HSE12 run on Pd₂Co₅Fe (space group #156) (remark: doubtful: the cells may be in different spin or electronic states, so their differences needn't come from the stated change) finished: net magnetic moment = 1.77 μB/atom
GGA-PBEsol run on La₃P₂ (space group #166), neutral La vacancy (V_La) (3-fold site), 35-atom cell finished: density of states within about 0.4 eV of the Fermi level = 0.855 states/eV per atom
HISS run on InLaSr₂Te₄ (space group #10) finished: theoretical widest gap near the Fermi level = 0.585 eV, theoretical gap between filled and empty levels = 0.585 eV
r²SCAN run on Cu₆Ni₆Mn₃Sc (space group #146) finished: density = 7.896 g/cm³, mean distance to the nearest neighbour = 2.396 Å, lattice constant a = 6.877 Å, lattice constant c = 14.53 Å, mean distance from Sc to its 12 nearest neighbours = 2.705 Å, mean distance from Mn to its 12 nearest neighbours = 2.601 Å
rMS-RPBEl run on PdRu₄Si₅ (space group #123) (remark: doubtful: it includes the strain energy of another functional's geometry) finished: formation energy = -0.59 eV/atom
LDA run on MoTa₃ (space group #225), neutral Mo vacancy (V_Mo), 32-atom cell finished: density of states within about 0.4 eV of the Fermi level = 1.093 states/eV per atom
GGA-PBEsol run on Sn₂CdPbTe₂Se₂ (space group #47) finished: mean distance from Te to its 6 nearest neighbours = 3.048 Å
LDA run on Al₄InAs₄Sb (space group #160), neutral Cu interstitial (Cuᵢ), 40-atom cell (remark: doubtful) finished: net spin moment of the cell = 0.032 μB, largest spin moment on one atom = 0.004 μB
HSE06+D3 run on MgBrAt (space group #12) finished: volume = 33.0 Å³/atom
HSE run on Ba₅P₄ (space group #64) finished: volume = 32.7 Å³/atom; vs experimental value: Ba5P4 (Pnma): volume 32.10 Å³/atom (diffraction)
GAM run on Rh₃EuB (space group #166) finished: density of states within about 0.4 eV of the Fermi level = 1.935 states/eV per atom, spin polarisation near the Fermi level = 67.26 %, largest spin moment on one atom = 6.563 μB
GGA-PBEsol run on BaPdZnSb2 (space group Cmme), Bi substituting for Sb (4-fold site), 1 in 12 finished: substitution energy = 0.36 eV